Computed values

tetragonal ThRh2Si2 in #139, biaxially strained by -1.2% in the (100) plane by PET-OMat-S (machine-learned potential) → average volume per atom 17.0 Å³/atom
orthorhombic Si2CGe in #31, biaxially strained by -0.75% in the (001) plane by PET-MAD-S 1.6 (machine-learned potential) → average volume per atom 14.7 Å³/atom
orthorhombic SrMgCl4 in #36 by SevenNet-0 (machine-learned potential) → average volume per atom 25.9 Å³/atom
LiInO2 in I41/amd by MACE-MPA-0+D3(BJ) (machine-learned potential) → average volume per atom 10.9 Å³/atom
cubic cadmium orthostannate (Cd2SnO4) in #227 by SevenNet-l3i5 (machine-learned potential) → average volume per atom 14.5 Å³/atom; vs experiment: Cd2SnO4 (Pbam): volume 12.51 Å³/atom (diffraction)
trigonal CoAgGa in #156, spin polarisation off by vdW-DF-cx → average volume per atom 14.1 Å³/atom
InGa3Se2S2 in P3m1, at 3 GPa by PET-OMAD-S+D3(BJ) (machine-learned potential) → average volume per atom 21.3 Å³/atom
monoclinic PtCu3 in #10 by PBE → average volume per atom 13.2 Å³/atom
Ba2TiRuO6 in Fm-3m by r2SCAN → average volume per atom 12.8 Å³/atom
TaAsCl in P-6m2, P-6m2 order with 0% unlike pairs by PBE+D3(BJ) → average volume per atom 18.6 Å³/atom
cubic AlGe2TaO6 in #225 by PET-OMat-S (machine-learned potential) → average volume per atom 11.6 Å³/atom
orthorhombic ordered Nb0.5Ta2.5ZrSi2 in #35 by PBEsol → average volume per atom 16.5 Å³/atom
cubic PtTl4 in #229 by PBEsol → average volume per atom 28.1 Å³/atom
thortveitite-type indium germanate in #12, at 5 gigapascals by SevenNet-l3i5 (machine-learned potential) → average volume per atom 13.0 Å³/atom; vs experiment: In2Ge2O7 (C2/m) at ambient pressure: volume 12.54 Å³/atom (diffraction)
TiMoCoAl in F-43m by RPBE → average volume per atom 14.9 Å³/atom
orthorhombic CoNi2CuAl4 in #47, -0.75% [001] uniaxial strain by PBEsol → average volume per atom 11.9 Å³/atom
zincblende gallium(III) nitride in #216, biaxially strained by +2.4% in the (001) plane by GFN1-xTB (tight binding) → average volume per atom 13.2 Å³/atom; vs experiment: unstrained GaN (P63mc): volume 11.52 Å³/atom (diffraction)
hexagonal ordered Ge0.5Sn0.5O2 in #173 by SevenNet-0 (machine-learned potential) → average volume per atom 21.4 Å³/atom
orthorhombic Ba4MgZr5O15 in #65 by PBE → average volume per atom 14.8 Å³/atom
rhombohedral Ta2WCo9 in #160, +1.5% [11-20] uniaxial strain by r²SCAN+rVV10 → average volume per atom 11.5 Å³/atom
orthorhombic Pb2ZrSnO6 in #25 by PBEsol → average volume per atom 14.1 Å³/atom
hexagonal Na2CdSn in #194 by BLYP → average volume per atom 29.7 Å³/atom; vs experiment: volume 27.25 Å³/atom (diffraction)
cubic perovskite lead hafnate, at 3 gigapascals by PBEsol → average volume per atom 13.8 Å³/atom; vs experiment: PbHfO3 (Pbam) at ambient pressure: volume 13.97 Å³/atom (diffraction)
monoclinic FeCo2 in #12, biaxially strained by -1.5% in the (001) plane by PBEsol → average volume per atom 10.5 Å³/atom
monoclinic ordered Ba0.5Sr0.5TiO3 in #8 by PET-MAD-S 1.6 (machine-learned potential) → average volume per atom 12.5 Å³/atom
hexagonal BTO (BaTiO3) in #194 by PET-OMat-S (machine-learned potential) → average volume per atom 15.2 Å³/atom; vs experiment: BaTiO3 (R3m): volume 12.83 Å³/atom (diffraction)
tetragonal sodium peroxide (NaO) in #131 by LDA → average volume per atom 15.3 Å³/atom; vs experiment: NaO (P-62m): volume 12.48 Å³/atom (diffraction)
monoclinic W3HfO8 in #10 by PET-OMAD-S (machine-learned potential) → average volume per atom 11.4 Å³/atom
rhombohedral Li2Co3TaO8 in #166 by PET-MAD-S 1.6 (machine-learned potential) → average volume per atom 9.6 Å³/atom
monoclinic MgZn2O3 in #8, biaxially strained by +1.2% in the (100) plane by PBEsol → average volume per atom 12.0 Å³/atom
BaTiPCl in R3m by PBEsol → average volume per atom 22.9 Å³/atom
hexagonal WSi2 in P6422 by r2SCAN → average volume per atom 13.3 Å³/atom; vs experiment: WSi2 (I4/mmm): volume 13.48 Å³/atom (diffraction)